Computed values

Experimentally, CaF2 (Fm-3m) has a zone-centre TO phonon of 257 cm⁻¹ (fluorite). When CaF2 (space group Fm-3m) is calculated with r2SCAN, the zone-centre transverse optical phonon frequency is 262 1/cm.

When sillenite-type Bi<sub>12</sub>GeO<sub>20</sub> is calculated with r2SCAN0, the formation energy per atom is -1.27 eV/atom.

When ScRh (Pm-3m) is measured, a = 3.206 Å (experimental lattice constant quoted from earlier work). We ran MS2 on B2 ScRh and found that its unit cell dimension a is 3.206 Å.

We ran PBE on Pb<sub>2</sub>O<sub>3</sub> (space group P2<sub>1</sub>/c, no. 14) and found that its unit cell dimension a is 7.703 Å, its cell length b is 5.768 Å, its cell length c is 7.975 Å and its lattice parameter β is 112.69 deg.

As measured, KBO2 (R-3c) has a formation enthalpy of -981.6 kJ/mol (298.15 K). We ran r2SCAN+rVV10 on KBO<sub>2</sub> (space group R-3c, no. 167) and found that its formation energy per atom is -2.50 eV/atom.

We ran revPBE+D3 on Mg3Al2Si3O12 (space group Ia-3d) (remark: the highest of several) and found that its ω<sub>LO</sub>(Γ) is 1031 1/cm.

In the lab, LiAlSi2O6 (C2/c) shows a formation enthalpy of -729.4 kcal/mol (α-spodumene). When spodumene (LiAlSi<sub>2</sub>O<sub>6</sub>) is calculated with HSE06, the formation energy per atom is -2.90 eV/atom.

Experiment gives Mn3O4 (I41/amd) a bulk modulus of 137 GPa (hausmannite, powder, isothermal, pressure derivative assumed 4, static compression). When Mn3O4 (space group I41/amd) is calculated with r2SCAN, the bulk modulus K is 142 GPa.

When layered Cs<sub>3</sub>Sb<sub>2</sub>I<sub>9</sub> (geometry: r2SCAN-rVV10) is calculated with G0W0 from HSE06, the calculated smallest valence-to-conduction band separation at the same k-point is 2.52 eV.

We ran optB86b-vdW on GaNb4S8 (space group F-43m) and found that its Nb spin moment is 0.00 μ_B.

Experimentally, LaTe3 (Cmcm) has a Debye temperature of 180.4 K (single crystal, calorimetric, relaxation calorimetry). We ran revPBE+D3 on LaTe<sub>3</sub> (space group Cmcm, no. 63) and found that its longitudinal elastic wave velocity is 3.53 km s⁻¹, its S-wave velocity V<sub>S</sub> is 2.02 km s⁻¹ and its Debye temperature is 208 K.

Measurements on La4FeSb2Se10 (Pbcm) find a volume of 25.19 Å³/atom (293 K, diffraction). We ran PBE+D3 on La4FeSb2Se10 (space group Pbcm) (remark: D3 may have made this false) and found that its mean atomic volume is 24.7 A^3/atom.

In the lab, SnGeS3 (P21/c) shows a band gap of 2.23 eV. We ran PBEsol on SnGeS3 (space group P21/c) and found that its calculated band gap is 1.24 eV.

We ran B3LYP on Mn<sub>4</sub>Nb<sub>2</sub>O<sub>9</sub> (space group P-3c1, no. 165) and found that its formation energy per atom is -2.53 eV/atom.

In experiments on ZrSnS3 (Pnma), the highest zone-centre phonon is 331.5 cm⁻¹ (single crystal, 5 K, Raman). When ZrSnS3 (space group Pnma) is calculated with PET-OMat, harmonic, on a structure that the potential relaxed and DFT didn't (remark: without LO-TO splitting), the maximum zone-center phonon frequency (no LO-TO splitting) is 319 1/cm.

Measurements on Ca(OH)2 (P-3m1) find a bulk modulus of 37.8 GPa (powder, static compression). When portlandite (Ca(OH)<sub>2</sub>) is calculated with optB86b-vdW, Reuss's bound, as under hydrostatic pressure, the bulk modulus K is 35 GPa.

We ran r2SCAN on half-Heusler TiNiSn (space group F-43m, no. 216) and found that its elastic constant C<sub>44</sub> is 72.5 GPa and its elastic constant C<sub>66</sub> is 72.5 GPa.

In the lab, CsAuI3 (I4/mmm) shows a band gap of 1.31 eV (mixed-valence double perovskite, direct). When tetragonal CsAuI<sub>3</sub> perovskite is calculated with HSEsol, the calculated band gap is 1.06 eV.

Experiment gives WSi2 (I4/mmm) a volume of 13.48 Å³/atom (diffraction). When tetragonal WSi<sub>2</sub> (space group I4/mmm, no. 139) is calculated with r2SCAN+rVV10, the mean atomic volume is 13.3 A^3/atom.

Experiment gives CsGeI3 (R3m) a = 8.358, c = 10.61 Å (293 K, diffraction). We ran B3LYP on rhombohedral perovskite CsGeI<sub>3</sub> (remark: it relaxed far from the starting structure) and found that its unit cell dimension a is 8.666 Å and its cell length c is 11.752 Å.

We ran r2SCAN on rock salt CaS (space group Fm-3m, no. 225) and found that its electronic dielectric constant is 4.56.

As measured, Fe2CoSi (F-43m) has a saturation moment per atom of 1.3 μB (polycrystal, 1.8 K, SQUID magnetometry). We ran optB86b-vdW on XA-type Fe<sub>2</sub>CoSi and found that its net magnetization is 1.23 μ_B/atom.

When MgWO4 (P2/c) is measured, the highest zone-centre phonon is 917 cm⁻¹ (Raman spectroscopy). We ran PBEsol, harmonic, on the crystal relaxed again in that on wolframite-type MgWO4 (space group P2/c) (remark: without LO-TO splitting) and found that its maximum zone-center phonon frequency (no LO-TO splitting) is 902 1/cm.

When delafossite LaCuO<sub>2</sub> is calculated with MS2, the formation energy per atom is -2.32 eV/atom.

In experiments on AgI (P63mc), the bulk modulus is 24 GPa (B4, 295 K). When wurtzite AgI is calculated with BLYP, the bulk modulus K is 20 GPa.

We ran r2SCAN0 on KNb<sub>3</sub>O<sub>8</sub> (space group Cmcm, no. 63) (remark: the highest polar mode's) and found that its zone-centre transverse optical phonon frequency is 1042 1/cm.

In the lab, MgO (Fm-3m) shows a static permittivity of 9.8 (periclase). When MgO is calculated with PBE+D3, the ε(0) is 10.1.

In experiments on Pb3(B3O7)(NO3) (Pnma), a = 10.348, b = 7.891, c = 11.212 Å (293 K, diffraction, on the paper's own axes). When Pb<sub>3</sub>(B<sub>3</sub>O<sub>7</sub>)(NO<sub>3</sub>) (space group Pnma, no. 62) is calculated with LDA, the unit cell dimension a is 10.141 Å, the cell length b is 7.946 Å and the cell length c is 10.793 Å.

As measured, NiCr2O4 (I41/amd) has a bulk modulus of 183 GPa (powder, 300 K, synchrotron XRD in helium-loaded diamond-anvil cell). We ran r2SCAN, Reuss's bound, as under hydrostatic pressure on NiCr2O4 (space group Fd-3m) and found that its bulk modulus K is 184 GPa.

When Cs2SO4 (space group Pnma) is calculated with RPBE (remark: the highest polar mode's), the zone-centre transverse optical phonon frequency is 1050 1/cm.

We ran vdW-DF-cx on zircon TbVO<sub>4</sub> (remark: 4f levels left out) and found that its calculated band gap is 2.93 eV.

As measured, Tl2Hg3Se4 (C2/c) has an optical gap of 1.57 eV (at an unstated temperature). We ran DD-r2SCANH with spin-orbit coupling on Tl<sub>2</sub>Hg<sub>3</sub>Se<sub>4</sub> (space group C2/c, no. 15) (geometry: r2SCAN-rVV10) and found that its calculated band gap is 1.84 eV.